First-principles data

| Crystal | Space group | Case | Theory | Remark | Magnetic moment [μB/atom] | measured |
|---|---|---|---|---|---|---|
| Ti2Cr2CN3 | Cmm2 | +1.5% uniaxial strain along [001] | DFT-PBEsol | - | 0.00 | - |
| cubic Ba2MnS6U | Fm-3m, cubic | uniaxial strain ∥ [110]: +1.5% | PBEsol+U | - | 0.50 | - |
| hexagonal CoCu6Pt | P-6m2, hexagonal | constrained to the CoPtNi6 lattice | DFT-PBEsol | - | 0.17 | - |
| MnPt7 | I4/mmm | - | mBEEF | - | 0.00 | - |
| NiPt | Amm2 | +1% uniaxial strain along [001], other dimensions held | DFT-r2SCAN | - | 0.64 | unstrained Ni0.5Pt0.5 (alloy, Fm-3m): saturation moment per atom 0.22 μB (average moment per atom) |
| W2RuCo3 | R-3m | - | DFT-PBEsol | doubtful: two programs disagree under PBEsol | 0.11 | - |
| orthorhombic iron monoboride | Pnma, orthorhombic | parallel spins | DFT-r2SCAN | - | 1.04 | FeB (FeB type, Pnma): saturation moment per atom 0.56 μB (bulk magnetic measurements) |
| tetragonal Fe4Si4U | I4/m, tetragonal | (001)-plane biaxial strain: +1.2% | DFT-PBEsol | not the ground state | 0.23 | - |
| UAu2 | Cmmm | +3% biaxial strain in the (001) plane, other dimensions held | r2SCAN-L | - | 0.00 | - |
| monoclinic iron(III) arsenate | C2, monoclinic | constrained to the FePO4 lattice | LC-ωPBE | - | 0.00 | - |
| rhombohedral Ba2LaO6Ru | R-3, rhombohedral | +3% strain along [0001], no Poisson relaxation | mBJ | - | 0.30 | - |
| orthorhombic ordered LaCo2Si0.5Ge0.5N | Amm2, orthorhombic | ↑↓↑↓ spin stacking of (010) planes | DFT-PBEsol | - | 0.00 | - |
| tetragonal ClGdLa2O4 | P4/mmm, tetragonal | - | SOGGA | - | 0.88 | - |
| orthorhombic La2Mn2O5 | Pbam, orthorhombic | [001]–[010] shear strain: +1.5% | DFT-PBEsol | - | 0.80 | - |
| tetragonal AgCo2 | I4/mmm, tetragonal | - | DFT-HSE06 | - | 1.30 | - |
| orthorhombic CoMnPtTi | Pmmm, orthorhombic | - | DFT-r2SCAN | doubtful: it relaxed to a cell whose proportions differ from the given one's by over 8% | 1.03 | - |
| rhombohedral C7Si5V2 | R3m, rhombohedral | - | DFT-PBEsol | - | 0.02 | - |
| monoclinic B2Ba2MnO6 | C2/m, monoclinic | ↑↓↑↓ spin stacking of (010) planes | DFT-r2SCAN | - | 0.00 | - |
| tetragonal AlFe2LaO6 | P4/mmm, tetragonal | - | DFT-PBEsol | - | 0.52 | - |
| Fe6GaSn | P4/mmm | - | DFT-PBEsol | - | 1.51 | - |
| tetragonal Co3Cu2Ni | P4mm, tetragonal | - | DFT-r2SCAN | - | 1.03 | - |
| orthorhombic PtPu | Cmcm, orthorhombic | - | DFT-r2SCAN | - | 2.66 | saturation moment per atom 0.1 μB (CrB type, approximate, magnetization) |
| orthorhombic Bi2CoFeO8 | Cmmm, orthorhombic | (100)-plane biaxial strain: +1.5% | DFT-HSE06 | - | 0.40 | - |
| tetragonal CoGeMn2 | P4/mmm, tetragonal | (001)-plane biaxial strain: -3% | rVV10 | - | 1.22 | unstrained CoGeMn2 (F-43m): saturation moment per atom 0.7475 μB (polycrystal, 5 K, SQUID) |